DFT results

MoNi2 in P6/mmm
functional: DFT-r2SCAN
volume per atom: 12.0 Å³ per atom

Al2YLa in I4/mmm
functional: PET-OMAD-S (machine-learned potential)
volume per atom: 24.3 Å³ per atom

KTlInF7 in Amm2
functional: DFT-r2SCAN
volume per atom: 15.8 Å³ per atom

Co8Pt in I4/mmm
functional: DFT-PBEsol
volume per atom: 11.0 Å³ per atom

SnPbSeTe in Pmm2
functional: DFT-r2SCAN
volume per atom: 31.4 Å³ per atom

NaBC in P6_3/mmc
functional: r²SCAN+D3(BJ)-ATM
volume per atom: 9.4 Å³ per atom

Sn3Se4 in C2/m
functional: DFT-PBEsol
volume per atom: 27.3 Å³ per atom

Ca2HFCl2 in P-4m2
functional: r²SCAN+D3(BJ)
volume per atom: 16.6 Å³ per atom

GaAlIn3P2As3 in Pm
functional: DFT-r2SCAN
volume per atom: 25.0 Å³ per atom

Zn2Hg3Se2Te3 in Cm
functional: DFT-PBEsol
volume per atom: 29.2 Å³ per atom

Cs2RuF2I2Br2 in Fmmm
functional: DFT-HSE06
volume per atom: 37.2 Å³ per atom

Sn2Rh6Ti3Ge in Immm
functional: PET-OMAD-S (machine-learned potential)
volume per atom: 14.8 Å³ per atom

HfTa2Mn3 in P4/mmm
functional: MACE-MPA-0 (machine-learned potential)
volume per atom: 14.7 Å³ per atom

SrCaCuN in Cmcm
functional: r²SCAN+D3(BJ)-ATM
volume per atom: 21.0 Å³ per atom

Pd3Mn2 in I4/mmm
functional: r²SCAN+rVV10
remark: not the ground state
volume per atom: 14.8 Å³ per atom

Mg3ZnS4 in Fmm2
functional: SG4
volume per atom: 21.6 Å³ per atom

Pd6PtMo2 in C2/m
functional: DFT-PBEsol
volume per atom: 14.6 Å³ per atom

Ni2Cu4Pd in P-1
functional: EAM (force field)
volume per atom: 12.1 Å³ per atom

SnGe4S3Te2 in I4mm
functional: PET-MAD-S 1.6 (machine-learned potential)
volume per atom: 24.7 Å³ per atom

Al2S2Se in I41md
functional: DFT (LDA)
volume per atom: 23.2 Å³ per atom

Cd4S3Te in Cm
functional: Stillinger-Weber (force field)
volume per atom: 26.9 Å³ per atom

GaFrS2 in C2/c
functional: DFT-PBEsol
volume per atom: 31.1 Å³ per atom

AuGa3Y4 in Cm
functional: DFT-r2SCAN
volume per atom: 24.0 Å³ per atom

CuAu3Mg4 in R-3m
functional: EAM (force field)
volume per atom: 18.7 Å³ per atom

Mg3SiO in Imma
functional: vdW-DF2
volume per atom: 15.5 Å³ per atom

Al2TiBa3O9 in P-3m1
functional: DFT-PBEsol
volume per atom: 12.1 Å³ per atom

marrite (PbAgAsS3)
functional: DFT-PBEsol
volume per atom: 22.3 Å³ per atom
measured: volume 22.90 Å³/atom (diffraction)

BiInPd2Ti2 in I-42d
functional: SevenNet-0+D3(BJ) (machine-learned potential)
volume per atom: 20.1 Å³ per atom

Ni5IrCoMn2 in Cm
functional: DFT-r2SCAN
volume per atom: 11.8 Å³ per atom

LuCuO3 in Pnma
functional: DFT-r2SCAN
volume per atom: 10.8 Å³ per atom

NbTaLiNaTe4 in C2/m
functional: DFT-r2SCAN
volume per atom: 24.1 Å³ per atom

BaPt in P63/mmc
functional: SCAN+rVV10
volume per atom: 29.5 Å³ per atom
measured: volume 30.01 Å³/atom (293 K, diffraction)